Simulation summary

GFN1-xTB (tight binding) run on Co3Si (space group P63/mmc), uniaxial ε_[0001] = +3%, ε⊥ = 0 finished: energy relative to the unstrained structure = 11.56 meV/atom, stress along the uniaxial loading direction (positive for tension) = 10.02 GPa
DFT (PBEsol) run on VZr2Ge6 (space group C222) finished: average volume per atom = 16.5 Å³ per atom
r2SCAN+rVV10 run on Ge2CdBr6 (space group P-31m) finished: hole effective mass mh* harmonically averaged over directions = 1.283 m_0
optB88-vdW run on GeAs2Te4 (space group R-3m), +1% (0001) biaxial strain, out-of-plane dimension fixed finished: calculated direct band gap = 0.286 eV
PET-OMat-S (machine-learned potential) run on Li3N (space group P6/mmm), (0001) biaxial strain, ε = -1.2% finished: average volume per atom = 10.8 Å³ per atom [experiment: unstrained Li3N (P6/mmm): volume 11.36 Å³/atom (diffraction)]
r2SCAN meta-GGA run on NaHSe (space group Cc) (remark: doubtful: it relaxed to a cell whose proportions differ from the given one's by over 8%) finished: absorption edge at α = 10 μm⁻¹ = 4.825 eV, reflectivity at 589 nm = 7.877 %, real refractive index (589 nm) = 1.780, extinction coefficient at 589 nm = 0.000, real refractive index (193 nm) = 2.070, extinction coefficient at 193 nm = 1.004
r2SCAN meta-GGA run on Cd2Hg2SeTe3 (space group Fmm2) finished: enthalpy of formation = -0.40 eV per atom
r2SCAN meta-GGA run on SnZnRh4Sc2 (space group R-3m) finished: average volume per atom = 15.5 Å³ per atom
DFT (PBEsol) run on SnCdPb2Te4 (space group R3m), -0.5% axial strain in the [0001] direction finished: energy relative to the unstrained structure = 0.102 meV/atom, stress along the uniaxial loading direction (positive for tension) = -0.191 GPa
PET-MAD-S 1.6 (machine-learned potential) run on TaSc2C2 (space group C2/c) finished: incompressibility = 121 GPa
DFT-LDA run on MnNi (space group P4/mmm), on the lattice of MnPd finished: average DOS within approximately ±0.4 eV of the Fermi level = 0.949 states/eV per atom, largest single-site spin moment (m_max) = 3.566 μ_B
HSE06 hybrid DFT run on Co (space group Im-3m) (remark: doubtful: it includes the strain energy of another functional's geometry) finished: energy per atom referenced to the Pm-3n structure = -195.5 meV/atom
EAM (force field) run on Ti2CoAl5 (space group P4/mmm) finished: lowest ω_opt(Γ) (< 0 if imaginary) = 103.0 cm-1
DFT (PBEsol) run on NbMnO3 (space group R-3c) finished: average DOS within approximately ±0.2 eV of the Fermi level = 0.357 states/eV per atom, spin polarisation of the electronic states near the Fermi level = -54.79 %, largest single-site spin moment (m_max) = 4.118 μ_B
OFR2 run on Al6WNb (space group Cmmm) (remark: doubtful: it includes the strain energy of another functional's geometry) finished: enthalpy of formation = -0.29 eV per atom
DFT (PBEsol) run on In2Ag2Au7 (space group C2/m), +1% axial strain in the [001] direction finished: average volume per atom = 18.7 Å³ per atom